Computed values

## TiTaO$_4$ (#65)
rSCAN results
calculated band gap: 0.00 eV

## AuAg$_2$PdIn (#160)
SevenNet-l3i5 (machine-learned potential) results
G$_{Hill}$: 17.62 GPa
VRH Young's modulus: 49.76 GPa
C$_{11}$: 100.5 GPa
C$_{12}$: 77.50 GPa
C$_{13}$: 89.74 GPa
C$_{33}$: 183.6 GPa

## zinc-blende GaAs (F-43m), +1% uniaxial strain along [110]
PBE+D3(BJ) results
strain energy: 0.761 meV per atom
uniaxial normal stress (compression negative): 1.072 GPa

## CsCrMo$_2$O$_8$ (#164)
PBE+U results
magnetization M: 0.25 μB per atom

## B$_2$AsSb (#156), -0.8% biaxial strain in the (0001) plane
PET-OMAD-S (machine-learned potential) results
strain energy: 1.701 meV per atom
average in-plane normal stress (+ tensile, − compressive): -2.170 GPa

## ordered Sn$_{0.4}$Ge$_{0.6}$Te (#12)
rev-vdW-DF2 results
directional harmonic mean hole mass ⟨1/m$_h$*⟩⁻¹: 0.051 m₀

## ordered Hf$_{0.25}$Zr$_{0.5}$Ti$_{0.25}$O$_2$ (#6)
WC results
calculated lowest direct band-gap energy E$_{dir}$: 3.064 eV

## 1T-HfSe$_2$ (#164), at 3 GPa
r2SCAN+D3(BJ) results
dilatation ΔV/V: -7.178 %

## Ba$_2$ZrSnO$_6$ (#225)
HSE06 results
calculated lowest direct band-gap energy E$_{dir}$: 6.239 eV
experiment: BaZr0.5Sn0.5O3 (alloy, Pm-3m): band gap 4.2 eV (UV-vis diffuse reflectance at room temperature)

## Ba$_2$PCl (#166), +0.8% uniaxial strain along [11-20]
PBEsol results
average volume per atom: 34.0 Å3/atom
experiment: unstrained Ba2PCl (R-3m): volume 35.15 Å³/atom (diffraction)

## MnFeGa$_4$O$_8$ (#216), -3.6% uniaxial strain along [110], other dimensions held
PET-OMat-S (machine-learned potential) results
remark: not the ground state
strain energy: 12.47 meV per atom
uniaxial normal stress (compression negative): -10.14 GPa

## ordered Sn$_{0.5}$Ge$_{0.5}$S, freestanding sheet
PBEsol results
mean nearest-neighbour distance: 2.461 Å
out-of-plane distance between the outermost atoms: 2.682 Å
a-axis length: 3.861 Å
unit cell dimension b: 4.144 Å
average distance from the S site to the atoms in its nearest-neighbour shell: 2.677 Å

## ordered SbSBr$_{0.25}$I$_{0.75}$ (#6), -0.5% uniaxial strain along [001]
PBE+D3 results
remark: doubtful
directional harmonic mean hole mass ⟨1/m$_h$*⟩⁻¹: 1.306 m₀

## rock-salt PbTe (#225), -1% uniaxial strain along [001]
PBE results
average volume per atom: 35.1 Å3/atom
experiment: unstrained PbTe (Fm-3m): volume 33.36 Å³/atom (120 K, diffraction)

## GeSi5 (I-4m2), -1.5% biaxial strain in the (001) plane
r2SCAN results
strain energy: 5.336 meV per atom
average in-plane normal stress (+ tensile, − compressive): -2.823 GPa

## Mo6PtAl (Pm-3)
PET-OMat-S (machine-learned potential) results
E$_{form}$: -0.20 eV per atom

## rock-salt MgO
LDA results
average volume per atom: 9.0 Å3/atom
experiment: volume 9.35 Å³/atom (300 K, diffraction)

## PdSe (#194)
PBEsol results
average volume per atom: 17.8 Å3/atom
experiment: PdSe (P42/mbc): volume 19.50 Å³/atom (153 K, diffraction)

## CsY$_2$CAs (#99)
PBE results
B$_0$: 25 GPa

## CdZn$_2$Te$_3$ (#20), +2.25% biaxial strain in the (100) plane
PBE results
conduction-band effective mass: 0.06 m₀

## ordered YSc$_{0.5}$Ga$_{0.5}$N$_2$ (#10)
PET-OMAD-S+D3(BJ) (machine-learned potential) results
G$_{Hill}$: 103.3 GPa
VRH Young's modulus: 259.9 GPa
ν$_H$: 0.258
v$_L$ (polycrystal): 7.263 km/s
v$_t$ (polycrystal): 4.149 km/s
θ$_D$ from the mean sound velocity: 598.7 K

## FePt$_2$Ni (#65), +1% biaxial strain in the (001) plane
EAM (force field) results
strain energy: 2.069 meV per atom
average in-plane normal stress (+ tensile, − compressive): 2.637 GPa

## monoclinic HfO2 (P21/c), +3% uniaxial strain along [010]
PET-OMAD-S (machine-learned potential) results
average volume per atom: 11.3 Å3/atom
experiment: unstrained HfO2 (P21/c): volume 11.53 Å³/atom (diffraction)

## ordered W$_{0.75}$Mo$_{0.25}$Te$_2$ (#6)
PBE results
remark: doubtful: it includes the strain energy of another functional's geometry
E$_{form}$: -0.04 eV per atom

## PtSnWSe$_6$ (#156)
rev-vdW-DF2 results
DOS within ~0.2 eV of E$_F$: 0.204 states/eV per atom

## PbNiCl$_4$ (#12)
rev-vdW-DF2 results
E$_{form}$: -0.94 eV per atom

## MnFe$_5$Co (#8), +1% biaxial strain in the (100) plane
PBE results
a-axis length: 8.462 Å
unit cell dimension b: 4.047 Å
cell length c: 4.760 Å
mass per unit volume: 8.047 g/cm^3
mean nearest-neighbour distance: 2.438 Å
d$_{min}$(Co–first shell): 2.429 Å

## rhombohedral BaTiO3 (R3m)
PBE results
⟨ε$_∞$⟩: 5.513
directionally averaged long-wavelength refractive index: 2.348
n$_e$ − n$_o$: -0.146
experiment: BaTiO3 (P4mm): electronic permittivity 5.8 (from n squared); BaTiO3 (phase not stated): refractive index 2.4 (single crystal, at 589 nm, described as isotropic); BaTiO3 (tetragonal, P4mm): size of the birefringence 0.072 (single crystal, at 546.1 nm)

## HgZnS2 (P3m1)
SevenNet-l3i5+D3(BJ) (machine-learned potential) results
remark: without LO-TO splitting
ω$_{max}$(Γ): 329 cm⁻¹

## ordered In$_{0.5}$Al$_{1.5}$O$_3$ (#155), -2% biaxial strain in the (0001) plane
PBEsol results
calculated lowest direct band-gap energy E$_{dir}$: 3.968 eV

## PtNiGeSi (#4)
PET-OMat-S (machine-learned potential) results
E$_{form}$: -0.32 eV per atom

## In2AlP2Sb (I-4m2), on the lattice of In2AlAs2Sb
HSE06 results
calculated lowest direct band-gap energy E$_{dir}$: 0.553 eV